First-principles data

Calculations on Au7Al in Fm-3m with PBEsol+D3(BJ)-ATM yield an average volume per atom of 16.4 Å³ per atom.
Calculations on TiMn2Fe5 in I4/mmm, tetragonal (at 10 gigapascals) with MACE-MPA-0 (machine-learned potential) yield an average volume per atom of 10.7 Å³ per atom.
With DFT-r2SCAN, we obtain for Fe5Co6In in Immm, orthorhombic (+1.6% (001) biaxial strain) an average volume per atom of 12.3 Å³ per atom.
With DFT-PBEsol, we obtain for RbPbCl3 in R-3c an average volume per atom of 33.4 Å³ per atom.
With DFT-r2SCAN, we obtain for Ba2FePbO6 in Fm-3m, cubic (remark: not the ground state) an average volume per atom of 13.9 Å³ per atom.
With DFT-r2SCAN, we obtain for SrNiCuAu in Pm (+0.5% biaxial strain in the (100) plane) an average volume per atom of 21.0 Å³ per atom.
With DFT-PBEsol, we obtain for ZnRhTe in F-43m, cubic (+2.4% (110) biaxial strain) an average volume per atom of 19.0 Å³ per atom.
Calculations on Rb2K2AuBr2Cl in P2/m, monoclinic (+2.4% (001) biaxial strain) with PET-OMAD-S (machine-learned potential) yield an average volume per atom of 37.6 Å³ per atom.
With DFT-PBEsol, we obtain for Ni3GeSe4 in Fmm2, orthorhombic an average volume per atom of 19.4 Å³ per atom.
Calculations on Au2SiS2Se in Imm2 with PET-OMAD-S (machine-learned potential) yield an average volume per atom of 21.5 Å³ per atom.
As measured, unstrained GdSn3 (Pm-3m) has a volume of 25.46 Å³/atom (diffraction). Calculations on GdSn3 in P4/mmm, tetragonal ([110] axis strained uniaxially by -0.5%) with CHGNet 0.3.0 (machine-learned potential) yield an average volume per atom of 26.3 Å³ per atom.
With DFT (LDA), we obtain for InAl5P2As4 in P3m1 (at 2 GPa) an average volume per atom of 21.9 Å³ per atom.
Calculations on Cd6SSe2Te3 in Pmm2, orthorhombic with N12 yield an average volume per atom of 30.8 Å³ per atom.
Experimentally, C10H6O6 (C2/c) at ambient pressure has a volume of 10.47 Å³/atom (296 K, diffraction). Calculations on C10H6O6 in C2/c, monoclinic (at 3 gigapascals) with r2SCAN+D4 yield an average volume per atom of 8.6 Å³ per atom.
Experimentally, C8H6O4 (P-1) at ambient pressure has a volume of 9.85 Å³/atom (298 K, diffraction). Calculations on C8H6O4 in P-1, triclinic (at 2 gigapascals) with PET-OMAD-S+D3(BJ) (machine-learned potential) yield an average volume per atom of 8.2 Å³ per atom.
With DFT-PBEsol, we obtain for Sc3IrO6 in R-3, rhombohedral (-0.5% (0001) biaxial strain) an average volume per atom of 11.5 Å³ per atom.